Calculated properties

formula; space group; system; theory; remark; result; measured
rhombohedral KFrCl2; R-3m; -; mBEEF; -; volume 38.6 Å³/atom; -
orthorhombic Zr2TaCN2; Imm2; -; TM; -; formation energy -1.40 eV/atom; -
tetragonal ZnBeS2; P-4m2; +1.5% [001] uniaxial strain; HSE06+BSE; -; refractive index at 589 nm with excitons 2.578; -
wurtzite BeO; P63mc; -1% biaxial strain in the (10-10) plane; r2SCAN; -; "lowest optical phonon at the zone centre (negative if imaginary) 340.4 cm⁻¹; mean electronic relative permittivity 2.945; long-wavelength refractive index (mean over directions) 1.716"; "unstrained BeO (P63mc): electronic permittivity = 2.9 (from n squared); unstrained BeO (hexagonal, P63mc): refractive index = 1.72 (at 589 nm)"
BeZn2Se2Te; P3m1; -; PET-OMAD-S (machine-learned potential); -; volume 22.3 Å³/atom; -
tetragonal AgZnPd6Fe4; I4/mmm; -; PBEsol+SOC; -; magnetic moment 1.14 μB/atom; -
BaSr5Ni2O8; C2; -; rigid-ion Morse (force field); -; "highest zone-centre vibration of the computed cell 658.4 cm⁻¹; energy of mixing from Ba3NiO4 and Sr3NiO4 in the R-3c structure 6.603 meV/atom"; -
rhombohedral CuNa5Sb2; R-3m; -; PET-OMat-S+D3(BJ) (machine-learned potential); -; "shear modulus (Hill average) 10.42 GPa; Young's modulus (Hill average) 27.50 GPa; elastic constant C11 51.22 GPa; elastic constant C12 21.86 GPa; elastic constant C13 6.53 GPa; elastic constant C33 57.48 GPa"; -
paratellurite (TeO2); -; -1% isotropic strain within the (110) plane; r2SCAN; -; strain normal to the (110) plane 0.079 %; -
trigonal BiSrPO6; P312; fixed BaBiPO6 cell; DD-RSH-CAM; -; calculated band gap 4.29 eV; -
tetragonal PtCo2Ni; P4/mmm; -; LDA; -; volume 11.3 Å³/atom; -
YZrAl6; P-6m2; -; r2SCAN; -; density of states within about 0.2 eV of the Fermi level 0.188 states/eV per atom; -
CaO3; Aea2; -; DD-r2SCANH; -; calculated smallest direct gap 6.658 eV; -
tetragonal AlNiTa4; I422; -; PBEsol; doubtful; resistivity at 300 K 99.9 μΩ cm; -
rhombohedral Mn5Si; R32; -; r2SCAN; doubtful; "shear modulus (Hill average) 63.35 GPa; Young's modulus (Hill average) 157.6 GPa; elastic constant C11 164.4 GPa; elastic constant C12 68.20 GPa; elastic constant C13 63.32 GPa; elastic constant C33 210.0 GPa"; -
BaSrZn2SiAl; P3m1; -; PBEsol; -; bulk modulus 44 GPa; -
Rh2PtNiAl4; R-3m; +4.5% shear strain between [1-100] and [0001]; PBEsol+DMFT; -; "largest lasting moment of a d shell in the paramagnet 0.107 μB; largest instantaneous moment of a d shell 1.100 μB; mass enhancement of the quasiparticles 1.148"; -
Pb4Bi2O; I4/mmm; -; PBEsol; -; "elastic constant C33 100.5 GPa; elastic constant C44 3.95 GPa; Poisson's ratio (Hill average) 0.380"; -
beta-Ga2O3; -; external pressure of 10 GPa; r2SCAN; -; volume 10.1 Å³/atom; Ga2O3 (C2/m) at ambient pressure: volume = 10.44 Å³/atom (273 K, diffraction)
orthorhombic NbCu3S2Te2; Cmm2; fixed Cu3VS2Te2 cell; HSE06; -; calculated band gap 1.65 eV; -
hexagonal Ti2Se; P63/mmc; -2.4% isotropic strain within the (0001) plane; SevenNet-l3i5 (machine-learned potential); without LO-TO splitting; highest zone-center phonon 332 cm-1; -
PtNiS4; C2/m; -; r2SCAN+D3(BJ); without LO-TO splitting; highest zone-center phonon 369 cm-1; -
A15 PtTi3; -; external pressure of 3 GPa; r2SCAN; -; lowest optical phonon at the zone centre (negative if imaginary) 119.5 cm⁻¹; -
trigonal In4P2BiSb; P3m1; -; HSE06; -; formation energy -0.15 eV/atom; -